Calculated properties

According to DFT-PBE, CoAgCuAl [I-4m2, tetragonal] (+1% biaxial strain in the (001) plane) has an electronic DOS in a window of about ±0.4 eV centered on the Fermi energy of 0.855 states/eV per atom and a maximum local spin moment of 1.083 Bohr magnetons. At the DFT-PBEsol level, SnSi5Ge6 [Cm, monoclinic] (+1% uniaxial strain along [010]) (remark: doubtful: the gap is so narrow that the bands may be inverted) shows a hole effective mass (harmonic mean over directions) of 0.118 m0. According to vdW-DF, TiSiO4 [Cmmm] has a me* of 0.86 m0. According to DFT-PBEsol, LuYO3 [P3m1, trigonal] has a lattice parameter along the a axis of 3.594 angstrom, a cell parameter along the c axis of 5.743 angstrom, a D_calc of 8.060 g/cm3, a mean distance to the closest neighbouring atom of 2.228 angstrom and a shortest bond length from Lu to its first coordination sphere of 2.142 angstrom. At the DFT-PBE level, IrCo [R-3m, rhombohedral] (remark: not the ground state) shows an atomic volume of 13 Å^3/atom. At the DFT (LDA) level, a free-standing 2D crystal of GeSSe (on the lattice of SnSSe) (remark: doubtful) shows an E_vac − E_VBM of 6.8 eV. According to DFT-PBE, CdS [P63mc] (at 1.5 GPa) has a me* of 0.12 m0. In experiments on CdS (wurtzite, zincblende) at ambient pressure, the electron mass is 0.21 m_e (300 K). According to DFT-r2SCAN, TiO2 [Pnma] has an atomic volume of 17 Å^3/atom. Experimentally, TiO2 (P42/mnm) has a volume of 10.41 Å³/atom (diffraction). At the DFT-PBEsol level, CuGaOTe [P3m1, trigonal] (at 1.5 GPa) shows a lattice parameter along the a axis of 3.537 angstrom, a cell parameter along the c axis of 6.564 angstrom, a D_calc of 6.466 g/cm3, a mean distance to the closest neighbouring atom of 2.147 angstrom, a shortest bond length from Te to its first coordination sphere of 2.514 angstrom and a d_max from Te to its first coordination shell of 2.782 angstrom. According to DFT-PBEsol, SrZnSn2O6 [R3] has a computed energy gap of 1.7 eV. At the DFT-PBEsol level, a sheet of TaWTe4 shows an electronic DOS in a window of about ±0.2 eV centered on the Fermi energy of 0.671 states/eV per atom. According to DFT-PBE, Mg7Zr [Fm-3m] has a B0 of 44 GPa. According to PBEsol+D3(BJ), Ga3PSb2 [P3m1, trigonal] has a computed energy gap of 0.0 eV. According to DFT-PBEsol, RbInCu2O4 [Amm2, orthorhombic] has an electronic DOS in a window of about ±0.2 eV centered on the Fermi energy of 0.554 states/eV per atom. At the PET-OMAD-S (machine-learned potential) level, galena (PbS) [Fm-3m] shows an atomic volume of 26 Å^3/atom. Experimentally, it has a volume of 25.91 Å³/atom (150 K, diffraction). According to DFT (LDA), a sheet of ZrTiSb2Br2 (on the lattice of ZrTiAs2Br2) (remark: doubtful) has an electronic DOS in a window of about ±0.2 eV centered on the Fermi energy of 0.525 states/eV per atom. According to PET-MAD-S 1.6 (machine-learned potential), ZrOs2 [P63/mmc, hexagonal] has an atomic volume of 17 Å^3/atom. Experimentally, ZrOs2 (P63/mmc) has a volume of 16.57 Å³/atom (diffraction). At the rVV10 level, AlBNP [P3m1, trigonal] shows an atomic volume of 13 Å^3/atom. At the MACE-MPA-0 (machine-learned potential) level, VW2Mo3C6 [P3m1, trigonal] shows a formation energy per atom of -0.1 eV per atom. According to HSE06@PBE, chalcopyrite magnesium germanium diphosphide (on the lattice of MgSiP2) has a computed minimum vertical band gap of 1.850 eV. Experiment gives unstrained MgGeP2 (sphalerite, F-43m) a band gap of 2.0 eV. According to rSCAN, ReAg2Cl6 [R-3, rhombohedral] (remark: not the ground state) has a net magnetization of 0.3 Bohr magnetons per atom. At the r2SCAN+D3(BJ) level, PHF2 [P212121] shows a hole effective mass (harmonic mean over directions) of 1.162 m0. At the DFT-r2SCAN level, copper(I) tetrathiophosphate [Pm, monoclinic] (-1.6% biaxial strain in the (001) plane) shows a d_max from Cu to its first coordination shell of 2.356 angstrom and an ε⊥ (normal to the (001) plane) of 1.505 %. At the PET-OMat-S (machine-learned potential) level, Cs2LiSbI6 [P4/mmm] shows a formation energy per atom of -1.1 eV per atom.